Calculated properties

compound & space group & case & functional & remark & result & experiment \\
\hline
Pt2Se3Te & P3m1, no. 156 & sheet, 3-layer slab & DFT (LDA) & - & density of states within about 0.2 eV of the Fermi level 0.288 states/eV per atom & - \\
Pt-Pd compound PtPd & I4_1/amd, no. 141 & - & AM05 & - & density of states within about 0.2 eV of the Fermi level 2.021 states/eV per atom; mean Fermi velocity 2.638 10⁵ m/s & - \\
HfTi7Si8 & Pm & Al substituting for Si (site 8 of 8), 3.12% Al & DFT-r2SCAN & - & density of states within about 0.4 eV of the Fermi level 0.370 states/eV per atom & - \\
scandium platinum silicide (Sc2Pt3Si2) & Pbam, no. 55 & neutral silicon self-interstitial, supercell of 28 atoms & DFT-PBE & - & largest shift of a host atom 0.459 Å & - \\
3R-MoSe2 & R3m & sheet, 2 layers & PBE+D3(BJ) & doubtful & ionization potential 5.0 eV & - \\
Zn5S3Se2 & R3m, no. 160 & - & DFT-PBEsol & - & formation energy -0.7 eV/atom & - \\
GeSi7 & Pm & As substituting for Ge, 1 in 4 & DFT-PBE & - & substitution energy 0.4 eV & - \\
Hf3MoW2N6 & P3 & - & DFT-PBE & - & density 12.85 g/cm³; mean distance to the nearest neighbour 2.096 Å; lattice constant a 5.255 Å; lattice constant c 5.855 Å; mean distance from W to its 3 nearest neighbours 2.070 Å; mean distance from Mo to its 3 nearest neighbours 2.148 Å & - \\
magnesium zinc telluride (MgZnTe2) & P-4m2, no. 115 & - & DFT-PBE & - & density 4.479 g/cm³; mean distance to the nearest neighbour 2.724 Å; mean distance from Mg to its 4 nearest neighbours 2.801 Å; mean distance from Zn to its 4 nearest neighbours 2.698 Å & - \\
(001)-oriented platinum surface & Fm-3m, no. 225 & 3.9 Å slab & DFT (LDA) & - & density of states within about 0.2 eV of the Fermi level 1.789 states/eV per atom & - \\
Sn2Pt2S3Se5 & Pm & sheet, 1 layer & r2SCAN+rVV10 & - & theoretical band gap 1.6 eV & - \\
LuGa3 & Pm-3m & (111) surface, 4.8 Å film & DFT-PBEsol & - & surface energy 1.2 J/m2 & - \\
LaPd5 & P6/mmm & - & rev-vdW-DF2 & - & density of states within about 0.4 eV of the Fermi level 0.706 states/eV per atom & - \\
In4TeSeS2 & P3m1, no. 156 & - & PET-OMat-S+D3(BJ) (machine-learned potential) & - & shear modulus (Hill average) 15.39 GPa; Young's modulus (Hill average) 39.31 GPa; elastic constant C11 63.56 GPa; elastic constant C12 23.84 GPa; elastic constant C13 15.24 GPa; elastic constant C33 39.34 GPa & - \\
(001)-oriented rutile vanadium dioxide surface & P4_2/mnm, no. 136 & 7.1 Å slab & RPBE & - & density of states within about 0.2 eV of the Fermi level 0.441 states/eV per atom; spin polarisation near the Fermi level 97.72 %; largest spin moment on one atom 1.014 μB & - \\
AlBNP & Cm, no. 8 & - & DFT (LDA) & - & density of states within about 0.2 eV of the Fermi level 0.130 states/eV per atom & - \\
(100)-oriented Th2S3-type titanium sesquioxide surface & - & 7.9 Å slab & DFT-PBE & - & mean distance to the nearest neighbour 1.993 Å; distance between the film's outermost nuclei 7.767 Å; shortest distance between two atoms 1.849 Å & - \\
cesium gallium rhenium oxide (CsGaRe2O6) & P4/mmm, no. 123 & - & DFT-PBEsol & - & lattice constant a 5.929 Å; lattice constant c 3.792 Å & - \\
Ru-Os compound RuOs3 & Imm2, no. 44 & - & DFT-PBE & - & density of states within about 0.4 eV of the Fermi level 0.678 states/eV per atom; Drude plasma energy (mean over directions) 7.949 eV; resistivity times mean free path, ρλ (mean over directions) 5.737 10⁻¹⁶ Ω m²; energy of mixing from Os and Ru in the P63/mmc structure -6.933 meV/atom & - \\
ruthenium cobalt nickel silicide (RuCo2NiSi8) & Pmmm, no. 47 & - & DFT-PBE & doubtful: it includes the strain energy of another functional's geometry & formation energy -0.4 eV/atom & - \\
Sn & Ia-3 & (110) surface, 11.2 Å film, hydrogen-capped & vdW-DF2 & - & density of states within about 0.2 eV of the Fermi level 0.067 states/eV per atom & - \\
MgZn3O4 & P3m1 & (11-20) surface, 8.0 Å film & DFT (LDA) & - & electron affinity 4.4 eV & - \\
magnesium zinc oxide (MgZnO2) & P3m1, no. 156 & - & HSE06@PBE & - & theoretical smallest direct gap 3.417 eV & MgZnO2 (alloy, P63mc): band gap = 4.5 eV (film) \\
orthorhombic platinum silicide & Pnma, no. 62 & tin substitutional on silicon, 1/16 substitution & DFT-r2SCAN & - & density of states within about 0.4 eV of the Fermi level 0.231 states/eV per atom & - \\